First-principles data

r2SCAN+rVV10 predicts that a neutral Se vacancy in AgCd2AlSe4 [I-42m] (32-atom cell) has a calculated largest gap near EF of 1.484 eV and a calculated ε(lowest unoccupied) − ε(highest occupied) of 1.484 eV.
GW (G₀W₀@r2SCAN) predicts that niobium substituting for indium (Nb_In) (site 2 of 2) in monoclinic indium orthovanadate [C2/m, monoclinic] (1 of 4 replaced) has a calculated largest gap near EF of 2.840 eV and a calculated ε(lowest unoccupied) − ε(highest occupied) of 1.134 eV.
DFT (PBEsol) gives a neutral F vacancy (site 3 of 3) in Mn3ZnF8 [C222] (36-atom cell) (remark: not the ground state; doubtful) a calculated largest gap near EF of 0.692 eV.
SOGGA11 predicts that post-perovskite magnesium metagermanate [Cmcm, orthorhombic] has a calculated largest gap near EF of 3.193 eV and a calculated ε(lowest unoccupied) − ε(highest occupied) of 3.193 eV. In the lab, MgGeO3 (Pbca) shows an optical gap of 5.68 eV (polycrystal, 295 K, diffuse reflectance).